Simulation summary

formula  symmetry  case  observed  functional  remark  result
Pb₂TiRuO₆  Fm3̄m  -  -  DFT-HSE06  -  highest spin magnetic moment among all atomic sites 1.172 μB
ferrous orthotitanate  I4₁/amd  -  Fe2TiO4 (phase not stated): ordered moment 4.2 μB (for Fe, 4.2 K)  PBE+U  -  highest spin magnetic moment among all atomic sites 3.730 μB
BaMnSb2  I4/mmm  -1.5% uniaxial strain along [110]  BaMnSb2 (I4/mmm): ordered moment 3.95 μB (for Mn, at 4 K, by neutron diffraction, on a single crystal)  DFT-HSE06  -  highest spin magnetic moment among all atomic sites 4.332 μB
ilmenite-type manganese metatitanate  -  -  ordered moment 4.6 μB (for Mn, neutron diffraction)  DFT-HSE06  -  highest spin magnetic moment among all atomic sites 4.145 μB
Ba₂Mn₂CoF₁₀  C2/m  -  -  PBE+U  -  highest spin magnetic moment among all atomic sites 4.670 μB
CaNiGa₉  P6₃/mmc  -  -  DFT-PBE  -  highest spin magnetic moment among all atomic sites 0.000 μB
BaCr2Ga2O7  C2/c  -  -  PBE+U  -  highest spin magnetic moment among all atomic sites 2.940 μB
NiBr2  P-3m1  at 3 GPa  NiBr2 (R-3m) at ambient pressure: ordered moment 2 μB (for Ni)  DFT-PBE  -  highest spin magnetic moment among all atomic sites 1.370 μB
MgNiFe₄O₈  R3m  -1.6% biaxial strain in the (0001) plane  -  LAK  not the ground state  highest spin magnetic moment among all atomic sites 4.176 μB
K₈CrO₆  P6₃cm  -  -  PBE+U  -  highest spin magnetic moment among all atomic sites 1.990 μB
MnPd₂Bi  Pmma  -  -  DFT-PBE  -  highest spin magnetic moment among all atomic sites 3.890 μB
Ba2FeCrF9  P21  -  -  DFT-r2SCAN  -  highest spin magnetic moment among all atomic sites 3.680 μB
TlCrTaO₆  Ima2  -  -  DFT-r2SCAN  -  highest spin magnetic moment among all atomic sites 0.000 μB
LiMnInF₆  P321  -  -  DFT-r2SCAN  -  highest spin magnetic moment among all atomic sites 4.640 μB
CoNi₂WO₆  R3  at 6 GPa  -  DFT-PBE  -  highest spin magnetic moment among all atomic sites 2.357 μB
MnSb₂F₁₂  -  two-dimensional crystal, +1.5% uniaxial strain in its plane, at right angles to a shortest lattice vector  -  HSE03  -  highest spin magnetic moment among all atomic sites 4.291 μB
Pb₂FeNbO₆  Fm3̄m  spins alternating (111) planes  PbFe0.5Nb0.5O3 (alloy, rhombohedral perovskite, R3): ordered moment 0.8 μB (polycrystal, for Fe, 77 K, neutron diffraction)  DFT-PBE  -  highest spin magnetic moment among all atomic sites 4.021 μB
MnBiTe₃  C2/m  -  -  DFT-PBE  -  highest spin magnetic moment among all atomic sites 3.046 μB
Co₃As₄O₆F₆  I4̄3m  -  -  PBE+U  -  highest spin magnetic moment among all atomic sites 2.770 μB
cubic SrVO3  Pm-3m  spins ferromagnetic  -  DFT (LDA)  doubtful  highest spin magnetic moment among all atomic sites 0.001 μB
Li₆VMn₂F₁₈  P321  -  -  DFT-r2SCAN  -  highest spin magnetic moment among all atomic sites 2.820 μB
SrP₂V₂O₈  R3̄  -  -  DFT-r2SCAN  -  highest spin magnetic moment among all atomic sites 2.460 μB
K2MgVF7  Imma  -  -  PBE+U  -  highest spin magnetic moment among all atomic sites 1.890 μB
LuNiFeO4  R3m  +2.4% biaxial strain in the (0001) plane  -  DFT-PBE  -  highest spin magnetic moment among all atomic sites 2.957 μB; average in-plane stress (tensile positive) 4.183 GPa
Ba₆VSiO₁₀  I4̄2m  -  -  DFT-r2SCAN  -  highest spin magnetic moment among all atomic sites 0.887 μB
PrMnCo  Ima2  -2.4% biaxial strain in the (001) plane  -  DFT-PBE  -  highest spin magnetic moment among all atomic sites 2.511 μB; strain energy 6.222 meV per atom; average in-plane stress (tensile positive) -2.623 GPa
Na₂V₂CrO₇  P4̄2₁m  -  -  DFT-r2SCAN  -  highest spin magnetic moment among all atomic sites 3.490 μB
O3-NaRuO₂  -  -4.5% uniaxial strain along [0001]  -  DFT-PBE  -  highest spin magnetic moment among all atomic sites 0.795 μB; strain energy 7.540 meV per atom; uniaxial stress (tension positive) -4.124 GPa
Na₂MnV₃O₈  R3  -  -  DFT-PBE  not the ground state  highest spin magnetic moment among all atomic sites 4.240 μB
FeF2  P42/mnm  on the lattice of CoF2  unstrained FeF2 (rutile, P42/mnm): ordered moment 4.05 μB (powder, for Fe, neutron diffraction)  DFT-HSE06  -  highest spin magnetic moment among all atomic sites 3.738 μB
Mn₂ZrTiO₆  R3  +1.2% biaxial strain in the (0001) plane  -  RPBE  not the ground state  highest spin magnetic moment among all atomic sites 4.354 μB
MgCoCu₂  P4̄2m  -  -  DFT-PBE  -  highest spin magnetic moment among all atomic sites 1.320 μB